## niobium phosphide (NbP) (space group I4₁md)
PBEsol results
Voigt–Reuss–Hill shear modulus: 115.3 GPa
Young's modulus E in the Hill approximation: 290.9 GPa
elastic modulus C11: 347.8 GPa
elastic modulus C12: 166.9 GPa
elastic modulus C13: 134.4 GPa
elastic modulus C33: 279.8 GPa
lab value: C11 = 350 GPa (tetragonal non-centrosymmetric, single crystal, 77 K, ultrasound pulse-echo), C33 = 280 GPa (tetragonal, 1.8 K, ultrasound pulse-echo with density)

## Ba₂HfO₆Zr (space group P4/mmm), under 6 GPa
PBE results
calculated minimum direct band gap: 3.529 eV

## AgNiRu₆ (space group P6̄m2), at the lattice parameters of Co₆AgNi
PBEsol results
mean nearest-neighbor separation: 2.478 Å
avg. NN distance at the Ru site (12 neighbors): 2.513 Å

## K₂NbSe₆Ta (space group P4/mmm)
PBE results
remark: doubtful: it includes the strain energy of another functional's geometry
formation energy per atom: -0.76 eV per atom

## C₃Ge₂Si₅ (space group R3m)
PBEsol results
density of states within about 0.2 eV of the Fermi energy: 0.234 states/eV per atom

## molybdenum disulfide (MoS₂), two-dimensional crystal, +1.6% in-plane uniaxial strain perpendicular to the shortest lattice vector, other dimensions fixed
LDA results
calculated bandgap energy: 1.73 eV

## CdMnS₂ (space group P3̄m1)
PBE results
remark: not the ground state; doubtful
harmonic mean of the directional hole effective masses: 0.642 m_e

## half-Heusler NiSbTi
PBEsol results
density of states within about 0.2 eV of the Fermi energy: 1.067 states/eV per atom
average electron speed at the Fermi level: 2.513 10⁵ m/s
direction-averaged Drude plasma frequency: 3.626 eV
direction-averaged ρλ: 10.75 10⁻¹⁶ Ω m²

## In₂N₅Sc₂Y (space group R3m), under uniaxial strain of -0.75% in the [11̄00] direction
SevenNet-l3i5+D3(BJ) (machine-learned potential) results
V/N: 12.5 A^3/atom

## SSe₇W₄ (space group Cm), -3% (001) biaxial strain, out-of-plane dimension fixed
PET-OMAD-S+D3(BJ) (machine-learned potential) results
E_strained − E_unstrained: 21.30 meV per atom
average in-plane normal stress (+ tensile, − compressive): -6.831 GPa

## O₅TaV (space group Pmn2₁)
PET-OMAD-S+D3(BJ) (machine-learned potential) results
lowest optical-branch frequency at the BZ center (negative for an imaginary mode): 14.89 1/cm

## HfO2 (space group P42/nmc), at 8 GPa
GW (G0W0@PBEsol) results
calculated minimum direct band gap: 6.218 eV
lab value: HfO2 (phase not stated) at ambient pressure: smallest direct gap = 5.9 eV

## O₆Pb₂SnZr (space group R3m)
PBE0@PBE results
remark: doubtful: the step to a band edge, which was taken from another method's bands, may not hold here
calculated bandgap energy: 5.12 eV

## Al₂GaN₃ (space group P3m1)
SevenNet-0 (machine-learned potential) results
V/N: 11.0 A^3/atom

## YTiCoNi (space group Pmc21)
SevenNet-0 (machine-learned potential) results
V/N: 16.8 A^3/atom

## rock-salt CdS (space group Fm-3m)
HSE06 results
calculated bandgap energy: 1.24 eV
lab value: CdS (hexagonal (greenockite)): band gap = 2.42 eV (direct)

## Bi₄GeTe₇ (space group P3̄m1)
rev-vdW-DF2 results
lattice parameter along the a axis: 4.389 Å
cell length c: 23.98 Å
mass density: 7.476 g/cm³
mean nearest-neighbor separation: 3.083 Å
d_min(Ge–first shell): 3.024 Å
maximum first-shell bond length around germanium: 3.024 Å
lab value: a = 4.36 Å (GeSb4Te7 type, trigonal), density = 7.638 g/cm³ (trigonal, calculated from X-ray cell)

## ZnTe (space group F-43m)
LDA (VWN) results
harmonic mean of the directional hole effective masses: 0.147 m_e
lab value: hole mass = 0.6 m_e (zincblende)

## aluminum tantalate (AlTaO₄) (space group I4₁/a)
LDA results
remark: doubtful: it includes the strain energy of another functional's geometry
energy relative to the P4̄m2 phase: -151.4 meV per atom

## GeK₂MgO₄ (space group F4̄3m)
PBE results
formation energy per atom: -1.89 eV per atom

## Bi₄Se₃Te (space group R3̄m), (0001) biaxial strain, ε = -1%
PET-MAD-S 1.6 (machine-learned potential) results
V/N: 29.6 A^3/atom

## HfN₃Zr₂ (space group P6₃/mmc)
PET-OMat-S (machine-learned potential) results
bulk elastic modulus: 236 GPa

## Ba₂O₆SnTi (space group P4/mmm), uniaxial [001] strain of +2%, laterally clamped
r2SCAN+rVV10 results
remark: doubtful
harmonic mean of the directional hole effective masses: 1.166 m_e

## HfSe₈Zr₃ (space group P4̄m2)
LDA results
V/N: 22.6 A^3/atom

## N₂NbTa (space group Pmm2), under 6 GPa
PBEsol results
V/N: 10.5 A^3/atom

## Sr2ScNbO6 (space group Amm2), -3% biaxial strain in the (010) plane
MACE-MPA-0 (machine-learned potential) results
V/N: 13.4 A^3/atom

## InAl3O6 (space group R3)
WC results
calculated minimum direct band gap: 3.729 eV

## SrPbTi2O6 (space group P4/mmm), -1.2% biaxial strain in the (001) plane
PBE results
E_strained − E_unstrained: 3.762 meV per atom
average in-plane normal stress (+ tensile, − compressive): -4.163 GPa

## thallium pyrovanadate (Tl₄V₂O₇) (space group P3̄m1)
HSEsol results
calculated minimum direct band gap: 3.441 eV

## LaWN3 (space group R3c)
PBEsol results
formation energy per atom: -1.18 eV per atom

## CHf₃N₃Zr (space group R3m), under uniaxial strain of +1% in the [0001] direction
PET-OMat-S (machine-learned potential) results
V/N: 12.1 A^3/atom

## SSeTe₆V₄ (space group P3m1)
rev-vdW-DF2 results
remark: doubtful
magnetization M: 0.27 μB/atom